Experiment gives LaZn (Pm-3m) a volume of 26.37 Å³/atom (diffraction). DFT (LDA) predicts that LaZn [Pm-3m] has a volume of 24 Å³/atom.
In experiments on Nb (Im-3m), the shear modulus is 38 GPa (annealed), the Young's modulus is 104.9 GPa (bcc, polycrystal, 298 K), the C11 is 245.6 GPa (single crystal, 300 K) and the C12 is 135 GPa (single crystal, 300 K). DFT-PBE predicts that Nb [Im-3m] has a density of states within about 0.2 eV of the Fermi level of 1.494 states/eV per atom, a mean Fermi velocity of 5.660 10⁵ m/s, a shear modulus (Hill average) of 22.12 GPa, a Young's modulus (Hill average) of 63.60 GPa, an elastic constant C11 of 238.1 GPa and an elastic constant C12 of 135.0 GPa.
AM05 gives TiOs [Pm-3m] (on the lattice of HfOs) a Drude plasma energy (mean over directions) of 3.657 eV, a resistivity times mean free path, ρλ (mean over directions) of 25.06 10⁻¹⁶ Ω m², a Poisson's ratio (Hill average) of 0.218, a longitudinal speed of sound in a polycrystal of 4.569 km/s, a transverse speed of sound in a polycrystal of 2.745 km/s and an elastic Debye temperature of 354.3 K.
PET-OMAD-S (machine-learned potential) gives rhombohedral perovskite KO3Nb an elastic constant C44 of 33.57 GPa, a Poisson's ratio (Hill average) of 0.340, a longitudinal speed of sound in a polycrystal of 6.255 km/s, a transverse speed of sound in a polycrystal of 3.080 km/s and an elastic Debye temperature of 439.4 K.
WC predicts that Heusler LiPd2Ge [Fm-3m] has a density of states within about 0.2 eV of the Fermi level of 0.446 states/eV per atom and a mean Fermi velocity of 7.136 10⁵ m/s.
DFT-PBEsol gives fluorite-type ScH2 [Fm-3m] a density of states within about 0.2 eV of the Fermi level of 0.233 states/eV per atom, a mean Fermi velocity of 5.666 10⁵ m/s, a shear modulus (Hill average) of 70.11 GPa, a Young's modulus (Hill average) of 171.3 GPa, an elastic constant C11 of 175.2 GPa and an elastic constant C12 of 66.46 GPa.
PET-OMAD-S (machine-learned potential) gives LuBSe3 [R-3c, #167] a shear modulus (Hill average) of 21.77 GPa, a Young's modulus (Hill average) of 57.92 GPa, an elastic constant C11 of 100.1 GPa, an elastic constant C12 of 50.51 GPa, an elastic constant C13 of 42.56 GPa and an elastic constant C33 of 61.25 GPa.
When La2O3 (C-form, Ia-3) is measured, the optical gap is 5.6 eV (film, onset of strong absorption, UV absorption edge). PBE0@PBE gives A-type lanthanum(III) oxide (-3.6% uniaxial strain along [0001], other dimensions held) a calculated smallest direct gap of 6.519 eV.
DFT (LDA) gives GaAl2P2Sb [P3m1, #156] (+1% uniaxial strain along [0001]) an energy relative to the unstrained cell of 0.939 meV/atom and a uniaxial stress, positive in tension of 1.353 GPa.
In experiments on unstrained V (Im-3m), the plasma energy is 4.92 eV (from infrared Drude fit, optical). DFT-PBE predicts that bcc vanadium metal (+1.5% uniaxial strain along [001], other dimensions held) has a density of states within about 0.2 eV of the Fermi level of 1.827 states/eV per atom, a mean Fermi velocity of 3.823 10⁵ m/s, a Drude plasma energy (mean over directions) of 7.928 eV, a Drude plasma energy (in the basal plane) of 7.963 eV, a Drude plasma energy (along c) of 7.858 eV and a resistivity times mean free path, ρλ (mean over directions) of 3.543 10⁻¹⁶ Ω m².
DFT-PBE predicts that zinc-blende gallium(III) antimonide [F-43m, #216] (+2% biaxial strain in the (001) plane) has a volume of 31 Å³/atom.
PET-OMAD-S (machine-learned potential) predicts that B3 aluminum monophosphide has a volume of 20 Å³/atom.